As measured, In0.75Ga0.25P (P63mc) has a band gap of 1.6 eV (nanostructure, 10 K, photoluminescence assigned to band-to-band emission). We ran r2SCAN+rVV10 on In₃GaP₄ (indium gallium phosphide) in P4̄3m, cubic and found that its calculated energy band gap is 0.06 eV.

We ran r2SCAN+rVV10 on Zr₂ON₂ in C2/m, monoclinic and found that its calculated energy band gap is 2.12 eV.